Compound & Symmetry & System & experiment & Theory & Computed energy gap [eV] \\
\hline
Mn(010) slab & Cmcm & 13.7 Å thick film & bulk Mn (P4132): band gap = 0 eV (a metal, no gap) & optB86b-vdW & 0.00 \\